monoclinic Ga2S3, under uniaxial strain of -1% in the [010] direction
functional: PET-OMat-S (machine-learned potential)
energy relative to the unstrained cell: 0.321 meV/atom
uniaxial stress, positive in tension: -0.483 GPa

Rh2CuTi3 (P4/mmm)
functional: GGA-PBEsol
volume: 14.3 Å³/atom

AlRhPd2 (P4/mmm)
functional: optB86b-vdW
lowest optical phonon at the zone centre (negative if imaginary): 123.7 cm⁻¹

Ru6WNbSi4 (I4/mmm), at 6 GPa
functional: r²SCAN
density of states within about 0.4 eV of the Fermi level: 0.447 states/eV per atom

RuLaAs2 (R-3m)
functional: GGA-PBEsol
lowest optical phonon at the zone centre (negative if imaginary): 117.9 cm⁻¹

LuCsSe2 (P-3m1)
functional: GGA-PBEsol
volume: 30.4 Å³/atom

TaMg3N3 (Cmcm)
functional: LDA+SOC
formation energy: -1.02 eV/atom

CaCoMnGe2 (I-4m2), +1% biaxial strain in the (001) plane
functional: GGA-PBEsol
density of states within about 0.2 eV of the Fermi level: 0.535 states/eV per atom
spin polarisation near the Fermi level: -23.07 %
largest spin moment on one atom: 2.401 μB
energy relative to the unstrained cell: 1.437 meV/atom
mean in-plane stress, positive in tension: 1.364 GPa

Ga3B2As5 (I-4m2), on the lattice of Al3B2As5
functional: r²SCAN
mean distance to the nearest neighbour: 2.291 Å
mean distance from the Ga site to its 4 nearest neighbours: 2.401 Å

fergusonite NbLaO4, under uniaxial strain of -0.8% in the [001] direction
functional: SevenNet-0 (machine-learned potential)
volume: 14.5 Å³/atom
expt.: unstrained NbLaO4 (C2/c): volume 13.95 Å³/atom (diffraction)

Al2InSe3 (C2/m), cell parameters taken from InAl2Te3
functional: r²SCAN+D3(BJ)
lowest optical phonon at the zone centre (negative if imaginary): 46.27 cm⁻¹

YLiRb2Br6 elpasolite
functional: r²SCAN
volume: 32.9 Å³/atom